First-principles data

With r2SCAN+rVV10, we obtain for InCsSe2 (I-4m2) a volume per atom of 32.4 Å3/atom.
With r2SCAN meta-GGA, we obtain for ordered Cs0.5Rb0.5Br3 (P21) a volume per atom of 38.9 Å3/atom.
With r2SCAN meta-GGA, we obtain for Ag2Ba3Ge2Te (R-3m) a volume per atom of 31.5 Å3/atom.
With rev-vdW-DF2, we obtain for Sb2Te3 (R3m) a volume per atom of 33.3 Å3/atom. As measured, Sb2Te3 (R-3m) has a volume of 31.97 Å³/atom (302 K, diffraction).
Calculations on Rh2BaP2 (I4/mmm) with r2SCAN+rVV10 yield a volume per atom of 19.6 Å3/atom.
Calculations on Mg2PoI2 (R-3m) with HSE06+D3 yield a volume per atom of 30.2 Å3/atom.
Calculations on PdBaS2 (Cmcm) with r2SCAN meta-GGA yield a volume per atom of 25.9 Å3/atom.
Calculations on SrRuBH (P4/nmm) with r2SCAN meta-GGA yield a volume per atom of 16.5 Å3/atom.